Simulation summary

trigonal HfSSe [P-3m1, no. 164] was studied in PBE+D3(BJ), where its lowest q = 0 optical phonon frequency ν_opt (minus sign if imaginary) equals 24.69 cm⁻¹.
Within GGA-PBE, Pb3MgO4 [P4/mmm] (remark: doubtful: it includes the strain energy of another functional's geometry) is found to have an enthalpy of formation of -1.24 eV per atom.
rhombohedral LiBiO3 [R3c, no. 161] was studied in GGA-PBEsol, where its effective mass of electrons equals 0.49 m₀.
Within PW91, Sr2NbTiO6 [P4/mmm] (+1% biaxial strain in the (001) plane) is found to have a theoretical band gap Eg of 0.00 eV.
Within r²SCAN, trigonal MgCdZnO3 [P3m1, no. 156] (remark: doubtful) is found to have a mh* (harmonic average over directions) of 1.108 m₀.
tetragonal Ca3Zr2O7 [I4/mmm, no. 139] was studied in SCAN, where its effective mass of electrons equals 0.56 m₀.
Within PET-OMat-S (machine-learned potential), A15 Mo3Si [Pm-3n] is found to have an enthalpy of formation of -0.33 eV per atom. As measured, it has a formation enthalpy of -116.4 kJ/mol (298 K, Knudsen effusion).
Within GGA-PBE, tetragonal In2AlP3 [I-4m2, no. 119] (in the In2AlAs3 lattice) is found to have an average nearest-neighbor distance ⟨dNN⟩ of 2.586 Å and an average nearest-neighbor distance at the 4-coordinate P site of 2.613 Å.
monoclinic ZrTa2W3C6 [Cm, no. 8] (-0.8% strain applied along the [010] axis) was studied in GGA-PBE, where its lattice constant a equals 16.44 Å, its b-axis lattice constant equals 3.121 Å, its c lattice constant equals 5.489 Å, its ρ equals 13.43 g/cm^3, its average nearest-neighbor distance ⟨dNN⟩ equals 2.169 Å and its shortest C–neighbor distance in the first coordination shell equals 2.097 Å.
Within DFT-LDA, CsCl-type RuNb is found to have a near-Fermi-level density of states (DOS, window half-width ≈ 0.2 eV) of 1.489 states/eV per atom and a mean magnitude of the group velocity on the Fermi surface of 3.533 10⁵ m/s.
Within PET-MAD-S 1.6 (machine-learned potential), orthorhombic W2O3Se3 [Cmm2, no. 35] (remark: without LO-TO splitting) is found to have a highest-frequency Γ mode without LO–TO splitting of 1001 cm⁻¹.
Hg2STe [P3m1] (-1% uniaxial strain along [0001]) was studied in PET-OMat-S (machine-learned potential), where its lowest q = 0 optical phonon frequency ν_opt (minus sign if imaginary) equals 17.06 cm⁻¹.